Simulation summary

1. MgCdZn3Te5 in Cm, (010) surface, 6.6 Å film: HISS+SOC theoretical minimum vertical band gap 2.811 eV
2. Hf3Ti2S2Se8 in C2/m: HSE06+D3(BJ) theoretical minimum vertical band gap 0.672 eV
3. MgCa2O3 (11-20) surface in P-3m1, 9.7 Å film: rev-vdW-DF2 theoretical minimum vertical band gap 2.160 eV
4. SnMg2SiP4 (100) surface in I-4, 11.6 Å film: N12-SX theoretical minimum vertical band gap 1.690 eV
5. Rb2TiCl4Br2 in I4/mmm: GW (G0W0@r2SCAN) theoretical minimum vertical band gap 4.564 eV
6. anatase (titanium dioxide): HSE12s theoretical minimum vertical band gap 4.413 eV; vs measured: smallest direct gap = 3.98 eV (anatase, experiment quoted from earlier work)
7. Bi2ZnO6 (10-10) surface in P-31m, 9.5 Å film: PBEsol theoretical minimum vertical band gap 0.501 eV; vs measured: bulk Bi2ZnO6 (P42/mnm): optical gap = 1.7 eV (diffuse reflectance)
8. PtCs2F4Cl2 (100) surface in I4/mmm, 7.0 Å film: r2SCAN theoretical minimum vertical band gap 2.446 eV
9. Rb2HOBr in P21/m, (010) surface, 11.0 Å film: HSE06 theoretical minimum vertical band gap 4.319 eV
10. In2PAs in Pca21: HSE06 (remark: doubtful: the gap is so narrow that the bands may be crossed or inverted) theoretical minimum vertical band gap 0.171 eV
11. ScSb3Se4Te2 in Pm, atomically thin sheet, 1 layer: HSE06+D3 theoretical minimum vertical band gap 1.615 eV
12. PtSnHfS6 in P312: HSE06 theoretical minimum vertical band gap 2.340 eV, hole effective mass (harmonic mean over directions) 1.148 m_e
13. In2TeSe in P-3m1: PBEsol theoretical minimum vertical band gap 0.154 eV
14. MgSrH4 (010) surface in Cmc21, 6.6 Å film: PBEsol theoretical minimum vertical band gap 3.062 eV
15. Pb2K2Ge2O7 in P-3: HISS theoretical minimum vertical band gap 4.885 eV
16. In4AlPAs4 in I-4m2, (100) surface, 6.3 Å film: HSE06 theoretical minimum vertical band gap 1.421 eV
17. Sr2SbBr in I41/amd, (101) surface, 5.8 Å film: HSE06 theoretical minimum vertical band gap 1.937 eV
18. ZnHgSeTe (100) surface in Pmn21, 8.5 Å film: LDA theoretical minimum vertical band gap 1.197 eV
19. MoBa3O6 in C2/m: HISS theoretical minimum vertical band gap 4.399 eV, hole effective mass (harmonic mean over directions) 1.672 m_e
20. VRbCl6 (010) surface in C2/m, 17.2 Å film: TM theoretical minimum vertical band gap 0.954 eV
21. NbS2F2 in P-1, atomically thin sheet, 2 layers: SG4 theoretical minimum vertical band gap 1.808 eV
22. Ca3STe2 in P63/mmc: PBEsol+D3(BJ) theoretical minimum vertical band gap 2.071 eV
23. BaAgF5 in P-1, (001) surface, 7.6 Å film: HISS theoretical minimum vertical band gap 4.384 eV
24. cobalt phosphosulfide (CoPS) in Pmn21, (110)-oriented surface, 13.3 Å film: r2SCAN theoretical minimum vertical band gap 0.351 eV